Relaxed structures from a DFT study of Sr on As's site in As2Se3 (P21/c)

They can include metastable forms and reference structures, such as a clean host or a free molecule. Learned potentials proposed many of the starting structures, and made any amorphous part.

A periodic cell (As23Se36Sr, charge -1), relaxed in r2SCAN+rVV10 with forces of up to 0.15 eV/Å left:
60
Lattice="0 9.9959 0 0.1042 0 12.0943 12.9675 0 0.0064" pbc="T T T"
As 8.119 6.734 0.146
As 3.74 6.796 0.136
As 12.409 6.778 0.071
Se 8.795 8.801 1.145
Se 4.449 8.863 1.141
Se 12.916 8.848 1.169
Se 2.134 2.031 1.482
Se 6.222 2.016 1.489
Se 10.555 1.973 1.469
Se 10.932 5.884 1.792
Se 2.204 6.001 1.82
Se 6.589 5.94 1.865
As 10.323 7.981 2.834
As 5.99 8.081 2.825
As 1.589 8.184 2.806
As 0.458 2.764 3.232
As 4.803 3.047 3.191
As 9.255 3.07 3.247
Se 0.192 0.605 4.156
Se 4.252 0.943 4.234
Se 8.589 0.89 4.269
Se 8.834 6.939 4.5
Se 0.3 7.051 4.547
Se 4.575 7.065 4.54
Se 10.875 3.786 4.741
Se 1.978 3.796 4.843
Se 6.411 3.83 4.844
As 2.696 1.813 5.929
As 7.01 1.784 5.905
As 10.242 8.042 6.114
As 1.68 8.3 6.132
As 6.004 8.228 6.167
Sr 11.046 1.236 6.273
Se 11.065 6.049 7.165
Se 2.322 6.24 7.192
Se 6.598 6.156 7.223
Se 8.499 2.938 7.504
Se 4.128 3.087 7.485
Se 12.955 3.192 7.713
Se 8.8 8.964 7.856
Se 0.143 9.126 7.861
Se 4.512 9.111 7.884
As 8.182 6.863 8.908
As 3.874 7.001 8.884
As 12.534 6.975 8.856
As 7.043 1.971 9.249
As 2.677 2.139 9.209
As 11.607 2.167 9.329
Se 6.507 4.096 10.249
Se 2.338 4.226 10.364
Se 10.776 4.152 10.405
Se 6.823 7.935 10.612
Se 2.481 8.036 10.598
Se 11.102 7.999 10.551
Se 4.314 1.232 10.825
Se 8.607 1.18 10.903
Se 0.148 1.319 11.005
As 4.931 3.231 11.962
As 9.229 3.206 12.025
As 0.838 3.335 12.086

A periodic cell (As23Se36Sr, charge +1), relaxed in r2SCAN+rVV10 with forces of up to 0.11 eV/Å left:
60
Lattice="0 9.9959 0 0.1042 0 12.0943 12.9675 0 0.0064" pbc="T T T"
As 3.764 6.803 0.114
As 8.12 6.799 0.136
As 12.438 6.789 0.058
Se 2.463 1.767 0.951
Se 4.49 8.82 1.185
Se 8.797 8.815 1.213
Se 12.937 8.811 1.21
Se 10.501 2.054 1.469
Se 6.369 2.133 1.557
Se 10.919 5.857 1.732
Se 2.232 5.932 1.785
Se 6.626 5.915 1.848
As 10.356 7.923 2.836
As 1.625 8.063 2.808
As 5.999 8.012 2.871
As 4.862 3.068 3.243
As 9.321 3.097 3.287
As 0.113 2.705 3.415
Se 0.102 0.491 4.165
Se 4.312 0.922 4.206
Se 8.621 0.943 4.26
Se 8.886 6.82 4.502
Se 0.306 6.965 4.545
Se 4.577 6.982 4.568
Se 11.218 3.715 4.683
Se 1.89 3.696 4.781
Se 6.384 3.829 4.964
As 2.638 1.678 5.814
As 7.005 1.741 5.922
As 10.253 7.974 6.097
As 1.702 8.214 6.114
As 5.971 8.203 6.183
Sr 11.035 1.073 6.349
Se 11.01 6.056 7.247
Se 2.337 6.188 7.212
Se 6.603 6.17 7.286
Se 8.508 2.899 7.516
Se 3.908 3.001 7.489
Se 13.013 3.127 7.742
Se 8.796 9.001 7.803
Se 0.158 9.081 7.837
Se 4.46 9.124 7.879
As 8.187 6.949 8.937
As 3.868 7.031 8.903
As 12.558 6.976 8.887
As 2.123 2.316 8.996
As 7.132 1.906 9.289
As 11.473 2.171 9.392
Se 6.523 4.057 10.193
Se 2.122 4.332 10.316
Se 10.776 4.239 10.371
Se 6.82 8.028 10.628
Se 11.139 8.036 10.559
Se 2.487 8.086 10.626
Se 8.704 1.197 10.953
Se 12.936 1.302 11.055
Se 3.986 1.442 11.188
As 9.205 3.31 11.986
As 0.864 3.312 12.089
As 5.113 3.409 12.05

A periodic cell (As23Se36Sr, atomic moments summing to 0.7 μB), relaxed in r2SCAN+rVV10 with forces of up to 0.12 eV/Å left:
60
Lattice="0 9.9959 0 0.1042 0 12.0943 12.9675 0 0.0064" pbc="T T T"
As 3.737 6.825 0.117
As 8.092 6.779 0.131
As 12.407 6.807 0.053
Se 8.755 8.817 1.187
Se 12.929 8.846 1.182
Se 4.42 8.871 1.169
Se 10.598 2.039 1.433
Se 2.045 2.075 1.446
Se 6.237 2.05 1.51
Se 10.907 5.879 1.738
Se 6.557 5.937 1.831
Se 2.201 5.973 1.791
As 10.317 7.951 2.822
As 1.607 8.12 2.8
As 5.959 8.053 2.836
As 4.819 3.057 3.221
As 9.353 3.071 3.242
As 0.42 2.678 3.369
Se 0.166 0.519 4.191
Se 4.248 0.945 4.24
Se 8.656 0.914 4.249
Se 8.866 6.864 4.498
Se 0.298 7.004 4.54
Se 4.553 7.01 4.542
Se 11.155 3.768 4.612
Se 1.963 3.766 4.894
Se 6.43 3.815 4.873
As 7.046 1.756 5.896
As 2.705 1.765 5.962
As 10.241 8.009 6.108
As 1.694 8.237 6.123
As 5.971 8.208 6.148
Sr 11.044 1.173 6.336
Se 11.031 6.041 7.191
Se 2.307 6.201 7.228
Se 6.57 6.162 7.244
Se 8.506 2.931 7.496
Se 4.131 3.038 7.519
Se 12.948 3.163 7.738
Se 8.776 8.975 7.815
Se 0.141 9.082 7.84
Se 4.484 9.116 7.861
As 8.161 6.901 8.909
As 3.857 7.029 8.897
As 12.537 6.953 8.868
As 7.057 1.97 9.282
As 2.669 2.14 9.261
As 11.558 2.164 9.332
Se 6.53 4.114 10.255
Se 10.74 4.191 10.34
Se 2.306 4.247 10.365
Se 11.113 8.028 10.537
Se 6.804 7.992 10.602
Se 2.463 8.08 10.604
Se 8.625 1.175 10.917
Se 4.316 1.264 10.9
Se 13.037 1.333 11.039
As 9.231 3.244 11.978
As 4.964 3.292 11.984
As 0.761 3.385 12.056

A periodic cell (As23Se36Sr, charge -1), relaxed in r2SCAN+rVV10:
60
Lattice="0 9.9959 0 0.1042 0 12.0943 12.9675 0 0.0064" pbc="T T T"
As 3.767 6.768 0.157
As 8.098 6.771 0.163
As 12.39 6.762 0.155
Se 0.08 8.834 1.181
Se 4.402 8.836 1.186
Se 8.745 8.839 1.187
Se 10.588 1.999 1.478
Se 2.105 2.078 1.493
Se 6.244 2.066 1.465
Se 2.216 5.926 1.839
Se 6.566 5.943 1.87
Se 10.883 5.935 1.876
As 1.618 8.043 2.855
As 5.97 8.067 2.856
As 10.321 8.068 2.854
As 0.689 3.07 3.142
As 9.166 2.975 3.189
As 4.838 3.053 3.226
Se 0.101 0.933 4.102
Se 8.549 0.878 4.231
Se 4.335 0.953 4.272
Se 0.245 6.998 4.588
Se 4.582 7.037 4.59
Se 8.917 7.01 4.564
Se 10.737 3.766 4.829
Se 2.264 3.898 4.796
Se 6.474 3.849 4.866
As 7.061 1.797 5.925
As 11.589 1.777 5.869
As 2.727 1.875 5.955
As 1.636 8.225 6.18
As 10.354 8.168 6.154
As 5.981 8.258 6.188
Se 2.29 6.185 7.247
Se 6.69 6.214 7.237
Se 10.928 6.113 7.252
Se 12.908 2.917 7.421
Se 4.15 3.059 7.54
Se 8.513 3.009 7.569
Se 8.794 9.089 7.833
Se 4.463 9.073 7.905
Se 0.134 9.003 7.952
As 3.874 6.948 8.911
As 12.482 6.867 8.94
As 8.232 6.986 8.935
Sr 10.924 1.284 9.076
As 2.675 1.989 9.254
As 6.99 2.085 9.268
Se 2.139 4.108 10.237
Se 6.456 4.197 10.271
Se 10.945 4.081 10.387
Se 2.491 7.98 10.628
Se 6.811 8.004 10.636
Se 11.08 7.969 10.619
Se 0.347 1.021 10.865
Se 4.337 1.236 10.896
Se 8.512 1.278 10.984
As 0.585 3.078 11.884
As 4.919 3.277 11.979
As 9.379 3.367 11.977

A periodic cell (As23Se36Sr, charge +1), relaxed in r2SCAN+rVV10 with forces of up to 0.15 eV/Å left:
60
Lattice="0 9.9959 0 0.1042 0 12.0943 12.9675 0 0.0064" pbc="T T T"
As 0.889 3.707 0.074
As 12.489 6.846 0.111
As 3.828 6.888 0.092
As 8.126 6.705 0.15
Se 0.046 8.953 1.096
Se 8.784 8.763 1.18
Se 4.523 8.911 1.163
Se 2.099 2.129 1.455
Se 6.256 2.07 1.531
Se 10.46 1.99 1.602
Se 6.562 5.913 1.845
Se 11.03 5.917 1.822
Se 2.294 6.104 1.821
As 10.355 7.994 2.84
As 1.66 8.241 2.774
As 6.018 8.04 2.852
As 0.592 3.068 3.17
As 9.036 2.997 3.304
As 4.831 3.078 3.269
Se 0.065 0.902 4.044
Se 8.457 0.848 4.238
Se 4.232 0.957 4.239
Se 8.967 6.859 4.509
Se 4.55 7.026 4.524
Se 0.335 7.11 4.5
Se 2.128 3.894 4.83
Se 10.723 3.732 4.86
Se 6.411 3.788 4.958
As 11.53 1.707 5.833
As 2.634 1.828 5.921
As 6.993 1.691 5.962
As 10.381 8.001 6.119
As 5.981 8.193 6.135
As 1.718 8.283 6.139
Se 11.067 5.989 7.226
Se 6.558 6.133 7.228
Se 2.342 6.233 7.2
Se 12.839 2.725 7.472
Se 4.089 2.985 7.538
Se 8.505 2.858 7.578
Se 8.727 8.893 7.735
Se 4.518 9.14 7.849
Se 0.195 8.999 7.948
Sr 10.797 0.91 8.866
As 8.166 6.832 8.886
As 12.602 6.836 8.88
As 3.909 7.05 8.878
As 6.979 1.983 9.285
As 2.733 2.073 9.329
Se 6.535 4.131 10.256
Se 2.347 4.271 10.251
Se 11.017 3.687 10.458
Se 11.108 7.892 10.538
Se 6.855 7.93 10.609
Se 2.516 8.1 10.589
Se 8.486 1.113 11.009
Se 4.356 1.283 10.953
Se 12.565 2.045 11.151
As 5.014 3.33 12.012
As 9.219 3.159 12.092

A periodic cell (As23Se36Sr, charge +3), relaxed in r2SCAN+rVV10 with forces of up to 0.12 eV/Å left:
60
Lattice="0 9.9959 0 0.1042 0 12.0943 12.9675 0 0.0064" pbc="T T T"
As 0.837 3.693 0.048
As 8.098 6.729 0.136
As 3.812 6.905 0.09
As 12.491 6.895 0.107
Se 0.094 8.976 1.118
Se 8.745 8.761 1.208
Se 4.491 8.891 1.224
Se 10.524 2.031 1.527
Se 1.975 2.119 1.552
Se 6.283 2.11 1.562
Se 6.544 5.874 1.822
Se 11.009 5.911 1.76
Se 2.268 6.032 1.795
As 10.351 7.969 2.818
As 1.663 8.145 2.786
As 5.997 7.973 2.875
As 0.323 2.932 3.131
As 9.044 3.014 3.255
As 4.937 3.102 3.324
Se 12.756 0.805 4.097
Se 4.329 0.917 4.201
Se 8.668 0.857 4.29
Se 4.515 6.933 4.528
Se 8.964 6.859 4.506
Se 0.312 7.025 4.511
Se 10.659 3.868 4.853
Se 6.531 3.77 4.995
Se 1.82 3.603 5.126
As 11.527 1.88 5.843
As 2.924 1.528 6.037
As 7.103 1.65 5.969
As 10.337 8.049 6.106
As 5.955 8.119 6.11
As 1.715 8.24 6.091
Se 0.317 3.267 6.925
Se 2.32 6.252 7.244
Se 6.491 6.095 7.271
Se 11.064 6.109 7.276
Se 8.504 2.838 7.647
Se 4.203 2.943 7.569
Se 8.626 8.893 7.689
Se 4.517 9.149 7.822
Se 0.233 9.131 7.884
Sr 10.672 0.764 8.934
As 8.119 6.845 8.886
As 12.611 7.01 8.897
As 3.89 7.096 8.906
As 6.934 1.947 9.321
As 2.784 2.082 9.377
Se 11.099 3.662 10.293
Se 6.499 4.12 10.269
Se 2.395 4.29 10.311
Se 6.825 7.967 10.607
Se 11.081 7.959 10.57
Se 2.51 8.163 10.611
Se 12.661 2.009 10.92
Se 8.45 1.121 11.058
Se 4.321 1.272 11.056
As 9.296 3.201 11.987
As 5.005 3.361 12.042

A periodic cell (As23Se36Sr, atomic moments summing to 0.7 μB), relaxed in r2SCAN+rVV10 with forces of up to 0.12 eV/Å left:
60
Lattice="0 9.9959 0 0.1042 0 12.0943 12.9675 0 0.0064" pbc="T T T"
As 3.75 6.781 0.143
As 12.365 6.816 0.122
As 8.057 6.771 0.155
Se 4.396 8.841 1.181
Se 8.695 8.831 1.198
Se 12.928 8.904 1.189
Se 10.617 2.016 1.477
Se 2.11 2.064 1.504
Se 6.271 2.113 1.476
Se 2.149 5.99 1.811
Se 10.88 5.961 1.848
Se 6.528 5.938 1.868
As 1.606 8.12 2.814
As 5.946 8.059 2.864
As 10.268 8.064 2.865
As 0.66 3.058 3.141
As 9.21 2.979 3.227
As 4.857 3.057 3.249
Se 0.105 0.92 4.123
Se 8.589 0.875 4.244
Se 4.344 0.939 4.25
Se 0.249 7.042 4.548
Se 4.536 7.033 4.585
Se 8.887 6.976 4.572
Se 2.213 3.876 4.813
Se 10.781 3.744 4.879
Se 6.514 3.827 4.874
As 11.596 1.727 5.907
As 2.743 1.839 5.933
As 7.094 1.773 5.947
As 10.322 8.148 6.154
As 1.64 8.226 6.178
As 5.946 8.251 6.176
Se 10.908 6.094 7.246
Se 2.263 6.172 7.239
Se 6.652 6.209 7.232
Se 12.977 2.807 7.469
Se 4.191 3.049 7.498
Se 8.551 2.992 7.578
Se 8.762 9.082 7.826
Se 0.116 9 7.944
Se 4.441 9.085 7.898
As 12.444 6.865 8.929
As 3.859 6.957 8.89
As 8.195 6.976 8.927
Sr 10.896 1.182 9.138
As 2.788 2.02 9.254
As 7.006 2.106 9.279
Se 2.142 4.112 10.247
Se 6.455 4.229 10.26
Se 11.046 4.003 10.383
Se 2.486 7.993 10.61
Se 6.785 8.015 10.629
Se 11.018 7.979 10.591
Se 0.522 0.975 10.793
Se 4.399 1.269 10.918
Se 8.501 1.321 11.031
As 0.617 3.08 11.882
As 4.946 3.329 11.995
As 9.435 3.407 11.99

A periodic cell (As23Se36Sr, charge +3), relaxed in r2SCAN+rVV10 with forces of up to 0.13 eV/Å left:
60
Lattice="0 9.9959 0 0.1042 0 12.0943 12.9675 0 0.0064" pbc="T T T"
As 3.736 6.838 0.099
As 8.027 6.792 0.119
As 12.426 6.83 0.154
Se 8.712 8.804 1.199
Se 4.363 8.863 1.199
Se 0.039 8.834 1.254
Se 10.61 2.008 1.486
Se 6.264 2.199 1.509
Se 2.004 1.686 1.719
Se 2.196 5.912 1.786
Se 6.488 5.933 1.817
Se 10.898 5.878 1.788
As 5.924 8.037 2.849
As 10.278 7.97 2.833
As 1.662 7.997 2.851
As 0.251 2.742 3.098
As 9.087 3.026 3.179
As 4.979 3.189 3.312
Se 12.663 0.704 4.218
Se 4.375 0.985 4.158
Se 8.673 0.898 4.257
Se 8.873 6.922 4.534
Se 0.269 6.936 4.566
Se 4.512 6.982 4.552
Se 10.694 3.86 4.801
Se 6.616 3.865 4.951
Se 1.767 3.545 5.058
As 11.441 1.87 5.896
As 2.929 1.518 5.994
As 7.161 1.754 5.963
As 10.303 8.098 6.107
As 1.677 8.213 6.085
As 5.92 8.211 6.132
Se 0.281 3.253 6.892
Se 2.294 6.235 7.228
Se 10.946 6.135 7.288
Se 6.53 6.197 7.271
Se 4.196 2.929 7.509
Se 8.57 2.952 7.637
Se 8.677 9.035 7.734
Se 4.442 9.165 7.845
Se 0.182 9.085 7.877
As 8.115 6.981 8.911
As 12.541 6.973 8.897
As 3.848 7.08 8.903
Sr 10.86 0.809 9.106
As 2.769 2.057 9.321
As 6.998 2.07 9.314
Se 2.225 4.317 10.037
Se 11.463 3.721 10.187
Se 6.497 4.226 10.272
Se 11.073 7.971 10.606
Se 2.437 8.101 10.617
Se 6.775 8.082 10.616
Se 4.378 1.33 10.979
Se 8.566 1.31 11.04
As 0.478 3.878 11.639
Se 0.78 1.517 11.868
As 9.622 3.346 11.865
As 4.965 3.418 11.998

A periodic cell (As23Se36Sr, charge +1), relaxed in r2SCAN+rVV10 with forces of up to 0.12 eV/Å left:
60
Lattice="0 9.9959 0 0.1042 0 12.0943 12.9675 0 0.0064" pbc="T T T"
As 3.788 6.821 0.076
As 8.089 6.786 0.112
As 12.416 6.764 0.152
Se 4.45 8.872 1.12
Se 0.025 8.796 1.208
Se 8.788 8.819 1.163
Se 6.22 2.171 1.479
Se 10.522 1.996 1.573
Se 2.099 1.582 1.664
Se 10.905 5.88 1.842
Se 2.291 5.955 1.794
Se 6.557 5.967 1.819
As 10.321 8.003 2.848
As 1.678 8.055 2.815
As 5.99 8.092 2.813
As 0.494 2.802 3.097
As 4.833 3.16 3.24
As 9.097 3.022 3.275
Se 4.158 1.03 4.145
Se 12.836 0.756 4.201
Se 8.472 0.894 4.226
Se 0.311 6.997 4.534
Se 4.58 7.069 4.53
Se 8.909 6.957 4.55
Se 1.963 3.823 4.711
Se 10.745 3.737 4.881
Se 6.414 3.863 4.931
As 2.559 1.831 5.894
As 11.426 1.703 5.972
As 7.042 1.784 5.958
As 10.386 8.101 6.12
As 1.706 8.24 6.103
As 5.961 8.294 6.14
Se 10.991 6.062 7.229
Se 2.333 6.202 7.165
Se 6.638 6.257 7.217
Se 12.861 2.745 7.505
Se 4.014 2.985 7.496
Se 8.528 2.967 7.571
Se 4.441 9.149 7.845
Se 8.829 9.078 7.786
Se 0.19 8.994 7.907
As 12.569 6.853 8.868
As 3.887 7.029 8.853
As 8.204 7.004 8.894
Sr 11.04 0.942 9.204
As 2.637 2.044 9.288
As 7.008 2.111 9.278
Se 2.073 4.287 10.048
Se 6.452 4.24 10.243
Se 11.277 3.836 10.422
Se 11.129 7.933 10.571
Se 2.469 8.035 10.573
Se 6.832 8.065 10.6
Se 4.341 1.324 10.878
Se 8.549 1.334 11.015
As 0.405 3.82 11.744
Se 0.72 1.464 11.862
As 4.923 3.362 11.958
As 9.464 3.346 12.052

A periodic cell (As23Se36Sr, atomic moments summing to 0.6 μB), relaxed in r2SCAN+rVV10 with forces of up to 0.11 eV/Å left:
60
Lattice="0 9.9959 0 0.1042 0 12.0943 12.9675 0 0.0064" pbc="T T T"
As 3.778 6.803 0.123
As 8.104 6.753 0.149
As 12.448 6.817 0.132
Se 0.09 8.904 1.133
Se 4.45 8.848 1.171
Se 8.751 8.818 1.176
Se 10.53 2.045 1.539
Se 2.091 2.097 1.482
Se 6.237 2.069 1.496
Se 10.954 5.946 1.839
Se 2.235 5.987 1.829
Se 6.573 5.92 1.854
As 1.659 8.117 2.816
As 10.332 8.053 2.833
As 5.984 8.04 2.852
As 9.088 3.016 3.238
As 0.634 3.075 3.163
As 4.808 3.051 3.249
Se 0.061 0.92 4.063
Se 8.507 0.885 4.227
Se 4.261 0.934 4.252
Se 8.944 6.948 4.525
Se 0.281 7.062 4.543
Se 4.556 7.008 4.552
Se 2.193 3.886 4.824
Se 6.393 3.816 4.928
Se 10.713 3.77 4.851
As 11.551 1.761 5.835
As 7.015 1.74 5.932
As 2.638 1.824 5.933
As 10.354 8.101 6.129
As 5.974 8.21 6.149
As 1.667 8.26 6.163
Se 10.987 6.073 7.237
Se 2.297 6.211 7.224
Se 6.623 6.163 7.229
Se 12.868 2.832 7.439
Se 8.487 2.942 7.566
Se 4.078 2.98 7.557
Se 8.726 8.989 7.768
Se 4.484 9.085 7.871
Se 0.159 9.018 7.952
Sr 10.793 1.088 8.902
As 8.186 6.913 8.91
As 12.533 6.87 8.909
As 3.877 6.986 8.897
As 2.679 1.994 9.292
As 6.97 2.025 9.275
Se 2.154 4.144 10.232
Se 6.458 4.155 10.256
Se 10.984 3.861 10.364
Se 2.494 8.036 10.61
Se 6.814 7.972 10.616
Se 11.097 7.955 10.578
Se 4.314 1.242 10.933
Se 8.487 1.207 10.994
Se 12.803 1.435 11.118
As 4.945 3.292 11.995
As 9.34 3.287 11.975
As 0.721 3.374 12.051

A periodic cell (As47Se72Sr, charge -1), relaxed in r2SCAN+rVV10:
120
Lattice="0.1042 9.9959 12.0943 -0.1042 9.9959 -12.0943 -12.9675 9.9959 -0.0064" pbc="T T T"
Se -2.445 12.01 -10.663
Se -6.443 15.912 -10.254
As -11.365 18.022 -9.299
As -3.843 13.013 -8.926
Se -12.984 20.892 -8.036
Se -4.44 10.894 -7.923
Se -12.748 17.001 -7.547
Se -8.423 17.016 -7.53
Se -2.252 13.789 -7.297
Se -6.57 13.797 -7.24
As -5.922 11.743 -6.199
As -1.453 11.792 -6.229
As -10.301 21.828 -6.186
As -2.67 8.212 -5.975
As -11.349 18.242 -5.969
As -7.021 18.249 -5.932
Se -2.051 6.172 -4.885
Se -10.706 16.208 -4.884
Se -6.365 16.202 -4.875
Se -2.098 16.154 -4.868
Se -0.113 12.929 -4.707
Se -8.847 13.004 -4.6
Se -4.511 12.982 -4.566
Se -4.231 9.09 -4.278
Se -12.833 19.058 -4.183
Se -8.545 19.103 -4.225
Se -4.217 19.099 -4.22
As -0.475 6.93 -3.21
As -4.801 6.979 -3.198
As -0.538 16.938 -3.193
As -9.121 16.988 -3.216
As -4.786 16.984 -3.203
Sr -2.091 11.307 -3.02
As -10.254 11.988 -2.89
As -6.017 12.035 -2.856
As -10.37 21.969 -2.861
As -5.998 21.989 -2.871
Se -2.234 4.092 -1.861
Se -10.848 14.105 -1.904
Se -6.583 14.15 -1.86
Se -2.168 14.105 -1.751
Se -10.874 24.085 -1.847
Se -6.214 7.977 -1.482
Se -1.903 7.953 -1.498
Se -10.516 17.99 -1.482
Se -6.204 17.992 -1.479
Se -1.908 18.021 -1.485
Se -0.051 1.208 -1.213
Se -8.679 11.208 -1.221
Se -12.696 21.016 -1.238
Se -8.723 21.188 -1.218
Se -4.417 21.19 -1.209
Se -4.529 11.249 -1.115
As -12.351 13.252 -0.179
As -12.438 23.063 -0.196
As -8.117 23.232 -0.16
As -3.758 3.236 -0.148
As -8.065 13.252 -0.127
As -3.661 13.359 -0.137
As -4.817 6.745 0.127
As -0.468 6.789 0.142
As -0.548 16.705 0.078
As -9.126 16.755 0.121
As -4.797 16.763 0.117
As -9.154 26.727 0.111
Se -12.844 28.762 1.129
Se -8.506 8.796 1.153
Se -4.159 8.803 1.16
Se -12.779 18.834 1.181
Se -8.491 18.806 1.177
Se -4.167 18.82 1.173
Se -10.925 12.015 1.369
Se -6.666 12.005 1.444
Se -6.691 22.019 1.447
Se -2.322 11.978 1.456
Se -10.895 22.044 1.534
Se -1.995 5.923 1.833
Se -10.66 15.9 1.82
Se -6.313 15.906 1.835
Se -2.043 15.899 1.828
Se -10.677 25.888 1.82
As -6.931 8.039 2.829
As -2.59 8.035 2.841
As -6.919 18.015 2.838
As -2.579 18.03 2.818
As -11.262 18.001 2.866
As -12.308 13.027 3.119
As -8.066 13.019 3.182
As -3.743 12.96 3.161
As -12.335 23.027 3.179
As -8.071 23.015 3.193
Se -8.639 10.919 4.197
Se -4.341 10.869 4.207
Se 0.031 10.92 4.214
Se -8.627 20.898 4.209
Se -4 7.014 4.555
Se -12.67 16.982 4.577
Se -8.32 16.991 4.565
Se -3.981 17 4.55
Se -10.71 13.848 4.735
Se -6.456 13.812 4.823
Se -2.199 13.777 4.847
Se -10.799 23.81 4.889
As -1.52 11.742 5.9
As -5.869 11.768 5.903
As -10.151 21.754 5.912
As -2.597 8.222 6.168
As -11.274 18.21 6.174
As -6.945 18.235 6.158
Se -10.633 16.154 7.22
Se -6.244 16.195 7.211
Se -8.791 13.024 7.496
Se -4.463 12.99 7.504
Se -0.135 12.984 7.505
Se -12.789 19.052 7.889
Se -8.458 19.056 7.883
As -9.055 16.931 8.878
As -1.539 11.976 9.227
Se -6.458 14.104 10.235
Se -10.441 17.962 10.603

A periodic cell (As47Se72Sr, charge +1), relaxed in r2SCAN+rVV10:
120
Lattice="0.1042 9.9959 12.0943 -0.1042 9.9959 -12.0943 -12.9675 9.9959 -0.0064" pbc="T T T"
Se -2.489 11.98 -10.639
Se -6.461 15.891 -10.244
As -11.36 18.061 -9.281
As -3.903 12.984 -8.918
Se -0.087 10.897 -8.031
Se -4.496 10.856 -7.924
Se -12.739 17.007 -7.551
Se -8.45 16.997 -7.525
Se -2.331 13.774 -7.273
Se -6.599 13.763 -7.19
As -1.548 11.756 -6.255
As -5.978 11.677 -6.197
As -10.489 21.792 -6.177
As -2.726 8.122 -6.009
As -11.339 18.224 -5.961
As -7.049 18.222 -5.924
Se -2.057 6.118 -4.891
Se -2.017 16.088 -4.866
Se -10.74 16.189 -4.872
Se -6.429 16.167 -4.867
Se -0.232 12.79 -4.629
Se -8.907 12.986 -4.583
Se -4.563 12.877 -4.534
Se -9.046 22.948 -4.539
Se -4.37 8.96 -4.361
Se -12.846 19.03 -4.171
Se -4.217 19.013 -4.19
Se -8.572 19.086 -4.218
As -4.88 6.873 -3.218
As -0.503 6.902 -3.217
Sr -2.262 10.951 -3.237
As -4.845 16.913 -3.199
As -0.465 16.929 -3.209
As -9.151 16.981 -3.207
As -10.324 11.976 -2.866
As -6.12 11.963 -2.844
As -10.394 22.014 -2.753
As -6.039 21.953 -2.816
Se -2.302 4.061 -1.862
Se -10.919 14.099 -1.899
Se -6.61 14.095 -1.853
Se -10.781 24.196 -1.784
Se -2.049 13.668 -1.581
Se -6.226 7.933 -1.487
Se -1.96 7.969 -1.54
Se -6.232 17.938 -1.474
Se -1.911 17.919 -1.499
Se -10.557 18.012 -1.497
Se -0.109 1.193 -1.195
Se -8.748 11.201 -1.19
Se -4.461 21.153 -1.167
Se -4.619 11.109 -1.109
Se -8.766 21.211 -1.141
Se -0.549 11.974 -0.9
As -12.432 13.254 -0.178
As -3.798 3.21 -0.126
As -8.132 13.251 -0.112
As -8.077 23.248 -0.087
As -3.892 13.146 0.004
As -4.827 6.72 0.141
As -0.5 6.827 0.112
As -4.845 16.7 0.123
As -9.187 16.765 0.104
As -0.494 16.751 0.108
As -9.099 26.792 0.104
As -12.094 23.617 0.16
Se -12.881 18.911 1.105
Se -8.457 8.843 1.174
Se -4.193 8.779 1.188
Se -4.181 18.75 1.161
Se -8.481 18.798 1.155
Se -12.845 28.803 1.163
Se -10.998 12.049 1.392
Se -6.762 12.017 1.507
Se -10.914 22.002 1.53
Se -6.694 21.986 1.497
Se -2.567 11.981 1.627
Se -1.978 5.931 1.825
Se -6.37 15.857 1.836
Se -1.993 15.857 1.817
Se -10.762 15.984 1.798
Se -10.579 25.936 1.855
As -6.952 17.974 2.836
As -2.602 17.965 2.809
As -11.298 18.115 2.794
As -6.921 8.019 2.857
As -2.613 8.018 2.863
As -12.409 13.046 3.125
As -8.211 13.013 3.236
As -12.42 22.962 3.24
As -8.074 23.012 3.228
As -3.972 13.008 3.333
Se -8.787 10.902 4.235
Se -0.053 10.853 4.217
Se -8.691 20.893 4.211
Se -4.514 10.871 4.282
Se -4.008 16.899 4.513
Se -8.409 16.97 4.529
Se -12.665 17.053 4.522
Se -4 6.961 4.572
Se -10.847 13.852 4.791
Se -6.658 13.779 4.933
Se -2.26 13.75 4.888
Se -10.888 23.783 4.906
As -1.596 11.705 5.924
As -10.199 21.731 5.934
As -6.021 11.725 5.994
As -6.995 18.175 6.122
As -2.594 8.148 6.197
As -11.27 18.246 6.155
Se -6.358 16.126 7.208
Se -10.628 16.181 7.198
Se -4.549 12.944 7.535
Se -0.199 12.938 7.513
Se -12.79 19.061 7.884
Se -8.455 19.077 7.858
As -9.06 16.972 8.871
As -1.605 11.938 9.245
Se -6.478 14.086 10.268
Se -10.431 18.004 10.614
